Calculated properties

The (001) facet of cubic germania (GeO2) [Pa-3] (d_slab = 7.1 Å) was studied in LDA, where its calculated band gap equals 1.34 eV. When bulk GeO2 (rutile, P42/mnm) is measured, the band gap is 4.6 eV. tetragonal hafnium titanate (HfTiO4) [I4_1/a] was studied in HSE06, where its calculated band gap equals 4.86 eV. In experiments on HfTiO4 (orthorhombic, Pbcn), the optical gap is 3.42 eV (film, annealed, indirect allowed transition, XPS Hf:Ti 0.38:0.62, optical absorption). tetragonal rutile stannic oxide was studied in HSE06@PBE, where its calculated band gap equals 2.34 eV. In the lab, it shows a band gap of 3.5 eV (approximate). Within HSE06@PBE, a 2D sheet of monoclinic W3S5Te [Cm] (layer number N = 1) is found to have a calculated band gap of 2.31 eV. monoclinic Pb3As2O8 [C2] was studied in PBE, where its calculated band gap equals 3.27 eV. The (001) surface of HfO2 [Pbca] (10.1 Å film) was studied in HSE06@PBE, where its calculated band gap equals 5.04 eV. In the lab, bulk HfO2 (monoclinic, P21/c) shows a band gap of 5.7 eV. rhombohedral Bi4Te5Se [R3m] was studied in r2SCAN+D3(BJ), where its calculated band gap equals 0.71 eV. Within PBE, tetragonal HfZr2TiN4 [P4/mmm] is found to have a calculated band gap of 0.00 eV. Within HSE06, Cu3AgO2 [R-3m] is found to have a calculated band gap of 1.81 eV. Within B3LYP, rhombohedral Li2GeTeO6 [R3] is found to have a calculated band gap of 5.18 eV. In the lab, it shows a band gap of 4.65 eV (powder, diffuse reflectance). Within HSE06@PBE, the (100) facet of tetragonal Mg2SnSiN4 [I-4] (d_slab = 11.8 Å) is found to have a calculated band gap of 0.61 eV. Within GW (G₀W₀@PBE), monoclinic YScInGaN4 [P2/m] is found to have a calculated band gap of 2.58 eV. The (110) surface of rock-salt LaSe [Fm-3m] (8.5 Å film) was studied in r2SCAN+D3(BJ), where its calculated band gap equals 0.00 eV. As measured, bulk LaSe (NaCl type, Fm-3m) has a band gap of 0 eV (a metal, no gap). The (100) facet of orthorhombic GaAl3N4 [Pmn2_1] (d_slab = 7.8 Å) was studied in PBE0@PBE, where its calculated band gap equals 4.46 eV. Experiment gives Al0.75Ga0.25N (alloy, wurtzite, P63mc) a band gap of 5.25 eV (film, 300 K, deep-UV photoluminescence). Within PBEsol, cubic Zn4HfSnO8 [F-43m] is found to have a calculated band gap of 0.98 eV. A 2D sheet of monoclinic BiSbTe3 [P2/m] (layer number N = 1) was studied in HSE06@PBE, where its calculated band gap equals 1.21 eV. The (010) surface of CoNiSi2 [Pmc21] (11.7 Å film) was studied in PBE, where its calculated band gap equals 0.00 eV. Within PBE+D3(BJ), monoclinic Sb8TeSe4S7 [Pm] is found to have a calculated band gap of 0.75 eV. Within PBE0@PBE, the (11-20) surface of InGaAlP3 [P3m1] (4.0 Å film) is found to have a calculated band gap of 3.48 eV. L12 AuAg3 [Pm-3m] was studied in PBE, where its calculated band gap equals 0.00 eV. Within PBE, a film, in (110) orientation, of AuInSn (ca. 9 Å thick, outermost indium exchanged for aluminum) is found to have a calculated band gap of 0.00 eV. Within LDA, zinc-blende cadmium sulphide [F-43m] is found to have a calculated band gap of 0.95 eV. When it is measured, the band gap is 2.4 eV (zincblende, 300 K, direct). Within LDA, Na [Fm-3m] is found to have a calculated band gap of 0.00 eV. In experiments on Na (phase not stated), the band gap is 0 eV (a metal, no gap). monoclinic NbVO5 [Cm] was studied in r2SCAN+rVV10, where its calculated band gap equals 2.06 eV. Within optB88-vdW, GeSb2S2Te2 [R3m] is found to have a calculated band gap of 0.00 eV. A 2D sheet of HfVS4 was studied in BLYP, where its calculated band gap equals 0.00 eV. The (11-20) facet of trigonal CdZnS2 [P3m1] (d_slab = 5.9 Å) was studied in PBE0@PBE, where its calculated band gap equals 4.07 eV. The (100) facet of monoclinic GeSiO4 [P2_1] (d_slab = 13.2 Å) was studied in HSE06@PBE, where its calculated band gap equals 2.85 eV. The (010) facet of orthorhombic FeNiB2 [Amm2] (d_slab = 7.0 Å) was studied in LDA, where its calculated band gap equals 0.00 eV. Within r2SCAN, the (11-20) facet of rhombohedral Pb2TeS [R-3m] (d_slab = 8.7 Å) is found to have a calculated band gap of 1.37 eV. Within GW (G₀W₀@PBE), tetragonal HfZr3O8 [P-42m] is found to have a calculated band gap of 5.67 eV. Within PBE+U, cubic holmium bismuthide (HoBi) [Fm-3m] is found to have a calculated band gap of 0.00 eV. Experimentally, it has a band gap of 0 eV (metallic, no gap).